| crystal | symmetry | case | method | remark | mean atomic volume [A^3/atom] | measured |
|---|---|---|---|---|---|---|
| Si₂COS | Cc | - | PBEsol | - | 15.7 | - |
| GaAlNSb | Pmm2 | - | MACE-MPA-0 (machine-learned potential) | doubtful: it relaxed to a cell whose proportions differ from the given one's by over 8% | 18.5 | - |
| zinc-blende aluminum phosphide | - | uniaxial strain ε = +3% along [001] | MACE-MPA-0+D3(BJ) (machine-learned potential) | - | 20.3 | - |
| W₂S₃Se | Pmm2 | - | GFN1-xTB (tight binding) | doubtful: it relaxed to a cell whose proportions differ from the given one's by over 8% | 17.5 | - |
| CoBr2 | P-3m1 | - | rev-vdW-DF2 | - | 23.7 | - |
| Bi2Te3 | R-3m | +1.5% biaxial strain in the (0001) plane | GFN1-xTB (tight binding) | - | 30.5 | unstrained Bi2Te3 (R-3m): volume 33.95 Å³/atom (diffraction) |
| SiGe₉ | Imm2 | - | PET-OMat-S (machine-learned potential) | - | 23.5 | - |
| GaBP₂ | P3m1 | uniaxial strain ε = +1% along [0001] | revPBE | - | 16.7 | - |